At the PBE+U level, CCu<sub>4</sub>Eu<sub>4</sub>Pd<sub>8</sub> (P4/mmm) shows an atomic volume of 17.7 A^3/atom.

At the MEAM (force field) level, hcp Cu (under biaxial strain of +2.25% in the (10-10) plane) shows an atomic volume of 12.1 A^3/atom. As measured, unstrained Cu (Fm-3m) has a volume of 11.49 Å³/atom (180 K, diffraction).

At the PET-OMat-S (machine-learned potential) level, CuGaSe<sub>2</sub> (P3m1) shows an atomic volume of 22.9 A^3/atom. In experiments on CuGaSe2 (I-42d), the volume is 21.76 Å³/atom (293 K, diffraction).

At the MACE-MPA-0 (machine-learned potential) level, Ge<sub>3</sub>Sb<sub>2</sub>Se<sub>3</sub>Te<sub>3</sub> (C2/m) shows an atomic volume of 27.7 A^3/atom.

At the LDA level, Rh<sub>2</sub>Sr (Fd-3m) shows an atomic volume of 17.9 A^3/atom.

At the r²SCAN level, zinc-blende BP (F-43m) (-3% biaxial strain in the (111) plane) shows an atomic volume of 11.1 A^3/atom. Measurements on unstrained BP (F-43m) find a volume of 11.68 Å³/atom (diffraction).

According to r2SCAN+rVV10, WMo3N2 (Imm2) (+1.6% biaxial strain in the (100) plane) has an atomic volume of 12.3 A^3/atom.

According to PBE, L12 NbRh<sub>3</sub> has an atomic volume of 14.8 A^3/atom. When it is measured, the volume is 14.43 Å³/atom (diffraction).